DFT results

Compound	Symmetry	Functional	Result	experiment
Zn3P2S8	#118	r2SCAN meta-GGA	lattice constant a 7.829 Å; lattice constant c 9.098 Å	a = 7.823, c = 9.053 Å (diffraction)
half-Heusler HoNiSb	-	r2SCAN+rVV10	lattice constant a 6.260 Å	a = 6.262 Å (powder)
zincblende manganese(II) sulfide	-	OFR2	lattice constant a 5.425 Å	a = 5.611 Å (zincblende)
hexagonal Pd2Ge	P-62m	r2SCAN-L	lattice constant a 6.713 Å; lattice constant c 3.549 Å	a = 6.712, c = 3.408 Å (Fe2P type)
double perovskite cesium sodium iron chloride	#225	rev-vdW-DF2	lattice constant a 10.302 Å	a = 10.278 Å (30 K, neutron powder diffraction)
chalcopyrite copper gallium disulfide	-	RPBE	lattice constant a 5.438 Å; lattice constant c 10.749 Å	a = 5.36 Å (298 K)
antifluorite magnesium plumbide	-	BLYP	lattice constant a 7.006 Å	a = 6.836 Å (300 K)
Rb2AgVS4	Fddd	r2SCAN+D4	lattice constant a 5.799 Å; lattice constant b 13.360 Å; lattice constant c 23.059 Å	a = 5.82, b = 13.359, c = 23.184 Å (diffraction, on the paper's own axes)
rutile manganese difluoride	-	r2SCAN+U	lattice constant a 4.887 Å; lattice constant c 3.319 Å	a = 4.873, c = 3.31 Å (rutile)
mercury(I) fluoride (HgF)	#139	HSE06 hybrid DFT	lattice constant a 3.838 Å; lattice constant c 10.861 Å	a = 3.66, c = 10.9 Å (calomel type (D3_1))
beta-gallium(III) oxide	#12	HSE06+D3	lattice constant a 12.171 Å; lattice constant b 3.024 Å; lattice constant c 5.779 Å; cell angle β 103.82 degrees	a = 4.982, c = 13.433 Å (298 K, on the paper's own axes)
TlAsSe2	#14	r2SCAN-L	lattice constant a 6.405 Å; lattice constant b 24.266 Å; lattice constant c 12.725 Å; cell angle β 108.10 degrees	-
perovskite potassium cobalt trifluoride	#221	r2SCAN+U	lattice constant a 4.064 Å	a = 4.069 Å (perovskite, 298 K, cubic or pseudocubic cell)
delta-yttrium dihydride	-	HSE06 hybrid DFT	lattice constant a 5.190 Å	a = 5.2 Å (fcc (beta phase, fluorite type), 300 K, quoted from earlier experiments)
cesium hexaiodostannate (Cs2SnI6)	#225	RPBE	lattice constant a 12.720 Å	a = 11.642 Å (cubic K2PtCl6 type, 300 K, powder XRD)
La3Si2	#127	LAK	lattice constant a 8.034 Å; lattice constant c 4.558 Å	a = 7.87, c = 4.5 Å
Y2Mo4O15	#14	SCAN	lattice constant a 6.788 Å; lattice constant b 9.586 Å; lattice constant c 10.560 Å; cell angle β 105.26 degrees	a = 6.811, b = 9.583, c = 10.512 Å (monoclinic, single crystal, 293 K, single-crystal X-ray diffraction, on the paper's own axes)
ScNi	#221	rVV10	lattice constant a 3.173 Å	a = 3.171 Å (polycrystal, X-ray diffraction)
monazite cerium(III) phosphate	-	HSE06+D3	lattice constant a 6.422 Å; lattice constant b 6.985 Å; lattice constant c 8.149 Å; cell angle β 126.34 degrees	b = 7.016 Å (diffraction, on the paper's own axes)
EuGa2Se4	Fddd	r2SCANh	lattice constant a 12.795 Å; lattice constant b 21.410 Å; lattice constant c 21.745 Å	a = 12.736, b = 21.336, c = 21.579 Å (diffraction, on the paper's own axes)
RbBa2P5O15	#7	r2SCAN+D3	lattice constant a 8.664 Å; lattice constant b 7.289 Å; lattice constant c 13.835 Å; cell angle β 128.42 degrees	-
calcite-type manganese(II) carbonate	-	revTPSS	lattice constant a 4.786 Å; lattice constant c 15.630 Å	a = 4.773, c = 15.642 Å (calcite type)
orthorhombic platinum monogermanide	-	HSE06 hybrid DFT	lattice constant a 5.793 Å; lattice constant b 3.668 Å; lattice constant c 6.124 Å	a = 5.732, b = 3.701, c = 6.088 Å (diffraction, on the paper's own axes)
L12 ZrRh3	-	rev-vdW-DF2	lattice constant a 3.933 Å	a = 3.921 Å (Cu3Au type)